| Compound | Symmetry | System | Theory | Result | experiment |
|---|---|---|---|---|---|
| TiRb2O3 | #15 | - | DFT (r2SCAN) | bulk modulus 29 GPa | - |
| Al2Mg2LiPTe4 | #4 | - | DFT (r2SCAN) | volume 29 Å³/atom | - |
| GaY3C | #62 | - | DFT (r2SCAN) | formation energy -0.6 eV/atom | - |
| B2S3 | #148 | - | hybrid DFT (HSE06) | theoretical least direct gap 1.86 eV | - |
| Zn2Mg5O7 | #12 | - | hybrid DFT (HSE06) | theoretical least direct gap 5.34 eV; energy above competing phases 34 meV/atom | - |
| K6Fe6SnSi17O48 | P1 | - | r2SCAN+U | bulk modulus 53 GPa | - |
| ZrGaBa2O5F | #99 | - | hybrid DFT (HSE06) | theoretical least direct gap 4.57 eV; density 6.38 g/cm³; energy above competing phases 116 meV/atom | - |
| Cs2RbLaF6 | P21/c | - | DFT (r2SCAN) | net magnetic moment 0.0 μB/atom | - |
| CuMg4Y (010) | #65 | - | DFT (r2SCAN) | surface energy 0.9 J/m2 | - |
| Ir2KSi2 | #139 | - | DFT (r2SCAN) | net magnetic moment 0.0 μB/atom | - |
| CaF2 | P-62m | - | r2SCAN+rVV10 | shear modulus 51 GPa; Young's modulus 130 GPa | CaF2 (Fm-3m): shear modulus 43.1 GPa (273.1 K, Hill average of single-crystal constants), Young's modulus 103 GPa |
| SnTe4 | #88 | - | r2SCAN+rVV10 | net magnetic moment 0.0 μB/atom | - |
| V3Mg4AgO12 | #122 | - | hybrid DFT (HSE06) | theoretical band gap 3.8 eV | - |
| Zn23Sr11Tl2O36 | #6 | - | hybrid DFT (HSE06) | theoretical band gap 2.6 eV | - |
| SiP2O7 | #176 | - | r2SCAN+rVV10 | theoretical band gap 7.0 eV | - |
| PdHfGe (100) | #216 | - | DFT (r2SCAN) | surface energy 1.9 J/m2 | - |
| Sc3Sb2 | P4/nmm | (001) surface | the study of adsorption in HSE06 (starting from r2SCAN's structures) | adsorption energy of O by HSE06 -0.37 eV | - |
| VMoAs22Te12Se24 | P1 | - | r2SCAN+rVV10 | volume 26 Å³/atom | - |
| Mo3W4Ta2 | #156 | - | DFT (r2SCAN) | theoretical band gap 0.0 eV | - |
| AlMgNaB26C6N20 | #143 | - | hybrid DFT (HSE06) | theoretical least direct gap 0.08 eV | - |
| SnSeS | #31 | - | DFT (r2SCAN) | volume 26 Å³/atom | - |
| MgSr2N2 | #11 | - | hybrid DFT (HSE06) | theoretical band gap 0.6 eV | - |
| HgFe4Mn | #129 | - | DFT (r2SCAN) | mean surface energy of the equilibrium shape 0.95 J/m²; share of the equilibrium shape on its main form of face 60 %; flatness of the equilibrium shape 3.05; elongation of the equilibrium shape 1; sphericity of the equilibrium shape 0.74; formation energy of a 5 nm particle 0.198 eV per atom | - |
| chalcopyrite MgSiAs2 | - | - | HSE06 with spin-orbit coupling | band gap with spin-orbit coupling in HSE06 1.76 eV; spin splitting at the valence edge in HSE06 0.000 meV; linear coefficient of the valence edge's spin splitting in HSE06 0.20 eV Å; share of Rashba's pattern in the valence edge's spins in HSE06 0.00 %; share of the valence edge's spins on one axis in HSE06 50 %; overall share of the valence edge's spins on one axis in HSE06 50 % | band gap 1.83 eV |
| Bi2Sn12CdPtIr11Ni | #156 | - | DFT (r2SCAN) | mean surface energy of the equilibrium shape 0.64 J/m²; share of the equilibrium shape on its main form of face 62 %; flatness of the equilibrium shape 2.94; elongation of the equilibrium shape 1; sphericity of the equilibrium shape 0.72; formation energy of a 5 nm particle -0.077 eV per atom | - |
| Cu7Si2 | Cmcm | - | DFT (r2SCAN) | formation energy 0.0 eV/atom | - |
| MgGeWN4 | #146 | - | DFT (r2SCAN) | formation energy -0.6 eV/atom | - |
| BeCs2SiTe2Se2 | #5 | - | G0W0@r2SCAN (with r2SCAN's spin-orbit coupling added) | theoretical least direct gap by G0W0 with spin-orbit coupling 3.69 eV; theoretical excess of the least direct gap over the band gap by G0W0 with spin-orbit coupling 0.10 eV | - |
| Co2Ni2Cu | R3m | - | DFT (r2SCAN) | density 9.19 g/cm³; cohesive energy 4.48 eV/atom; states at Fermi level 0.917 per eV per atom | - |
| Mg2BaNaCl7 | #74 | - | r2SCAN+rVV10 | density 2.76 g/cm³; energy above competing phases 41 meV/atom; cohesive energy 3.85 eV/atom | - |
| In2Ir2Lu3Dy5 | #216 | - | DFT-PBEsol | volume 25 Å³/atom | - |
| AcI3 | #11 | - | r2SCAN+rVV10 | density 5.08 g/cm³; energy above competing phases 40 meV/atom; cohesive energy 3.85 eV/atom | - |